Calculations on alpha-Si2Th with r2SCAN yield a heat of formation of -0.6 eV per atom. When it is measured, the formation enthalpy is -166.8 kJ/mol (298 K, direct synthesis calorimetry).
Calculations on triclinic Cu3Mo2O9 (P-1) with r2SCAN yield a maximum local magnetic moment of 0.65 Bohr magnetons, a net magnetization of 0.00 T and an energy gain of the FM state over the most stable alternative spin configuration of -18 meV per magnetic atom. Experiment gives Cu3Mo2O9 (monoclinic P2_1/m, P21/m) an ordered moment of 0.5 μB (for Cu, 1.6 K, neutron powder diffraction).
Calculations on trigonal In2Pt2Sc (P-3m1) with r2SCAN yield a net magnetization of 0.0 Bohr magnetons per atom.
Calculations on orthorhombic Pt3Pu2 (Fdd2) with r2SCAN yield a net magnetization of 2.1 Bohr magnetons per atom.
Calculations on monoclinic FO3TeY (P21/m) with TASK yield a computed bandgap energy of 4.4 eV.
Calculations on monoclinic Ag2O3Ti (C2/m) with HSE06 yield a cell volume per atom of 13 Å^3/atom. Experiment gives Ag2O3Ti (C2/c) a volume of 13.18 Å³/atom (diffraction).
With HSE06, we obtain for La2NiO4 (Cmce) a cell volume per atom of 14 Å^3/atom. In the lab, it shows a volume of 13.44 Å³/atom (diffraction).
With r2SCAN, we obtain for orthorhombic AlEr4S2 (Cmcm) a bulk modulus K of 82 GPa.
Calculations on monoclinic Al2P4Sr3 (C2/c) with r2SCAN+rVV10 yield a cell volume per atom of 25 Å^3/atom.
With HSE06, we obtain for monoclinic Cl3TeZn2 (P21/c) a computed smallest valence-to-conduction band separation at the same k-point of 3.50 eV.
With r2SCAN+rVV10, we obtain for trigonal As2Bi4S3 (P-3m1) a computed bandgap energy of 0.8 eV.
Calculations on cubic ordered Mg0.25Cd0.75Se (P-43m) with HSE06 yield a computed smallest valence-to-conduction band separation at the same k-point of 1.98 eV, a computed E_gap with SO coupling of 1.85 eV, a crystallographic density Dx of 4.98 g/cm^3 and an energy above the lowest-energy combination of other phases of 3 meV atom⁻¹.